First-principles data

Within revTPSS, CrTiCN in R3m, rhombohedral ((0001) biaxial strain, ε = +2%) (remark: not the ground state) is found to have a net magnetic moment of 0.56 μB per atom.
Mo2SSe2Te in P3m1 (-1.5% uniaxial strain along [0001]) was studied in GW (G0W0@PBE), where its theoretical band gap equals 0.76 eV.
Within GGA-PBE, InGaP$_2$ in Amm2, orthorhombic is found to have a formation energy of -0.30 eV per atom.
Within r²SCAN, KNiAsO$_4$ in R-3, rhombohedral is found to have a net magnetic moment of 0.00 μB per atom.
MnAl in Pm-3m, cubic was studied in LAK, where its density of states within about 0.2 eV of the Fermi level equals 0.461 states/eV per atom, its mean Fermi velocity equals 5.635 10⁵ m/s, its spin polarisation near the Fermi level equals -50.39 % and its largest spin moment on one atom equals 3.578 μB. In the lab, MnAl (τ, P4/mmm) shows an ordered moment of 1.94 μB (for Mn).
B$_5$AlN$_6$ in P31m, trigonal was studied in r²SCAN, where its mean electron effective mass equals 0.44 electron masses.
Within r²SCAN, PtPd in Imma, orthorhombic is found to have a theoretical band gap of 0.00 eV.
Within SCAN, Cd$_3$AlGaSnO$_8$ in Cm, monoclinic ((010) biaxial strain, ε = +1%) is found to have a mean electron effective mass of 0.20 electron masses.
Within GGA-PBE, Mg$_4$CuO$_5$ in R-3m, rhombohedral is found to have a volume of 9.7 Å³ per atom.
Within PBE+D3(BJ), WMoS$_4$ in P-6m2, hexagonal ((0001) biaxial strain, ε = -1%) is found to have an energy relative to the unstrained cell of 3.488 meV/atom and a mean in-plane stress, positive in tension of -3.050 GPa.
LuTaO$_4$ in Imm2, orthorhombic was studied in GGA-PBEsol, where its volume equals 12.8 Å³ per atom. Experimentally, LuTaO4 (P2/c) has a volume of 11.92 Å³/atom (diffraction).
Ti$_2$SeTe$_3$ in P3m1, trigonal was studied in PBE+D3(BJ) (remark: without LO-TO splitting), where its highest zone-center phonon frequency equals 292 cm⁻¹.